MgGeO$_{3}$ (magnesium metagermanate) (P4mm), pressure: 1 GPa by DFT-LDA -> cell volume per atom 11.0 Å3/atom [measured: MgGeO3 (C2/c) at ambient pressure: volume 10.88 Å³/atom (293 K, diffraction)]
CsCl-type CdSr by r²SCAN -> cell volume per atom 33.0 Å3/atom [measured: volume 32.07 Å³/atom (diffraction)]
AgLaOSe (P3m1) by MACE-MPA-0 (machine-learned potential) (remark: doubtful) -> cell volume per atom 24.0 Å3/atom
GaTlK$_{2}$Br$_{6}$ (Fm$\bar{3}$m) by GGA-PBE -> cell volume per atom 37.5 Å3/atom
Ti$_{5}$Hf$_{2}$N$_{7}$ (C2/m), C2/m ordered phase, 43% dissimilar pairs by GFN1-xTB (tight binding) -> cell volume per atom 9.5 Å3/atom
CuAlS$_{2}$ (copper aluminum sulfide) (Amm2) by DFT-LDA -> cell volume per atom 16.6 Å3/atom [measured: CuAlS2 (I-42d): volume 18.38 Å³/atom (diffraction)]
half-Heusler TiPtGe (F-43m) by GGA-PBE -> cell volume per atom 17.9 Å3/atom
Ni4SiGe3 (Pm), -1.6% biaxial strain in the (100) plane by GGA-PBEsol -> cell volume per atom 12.6 Å3/atom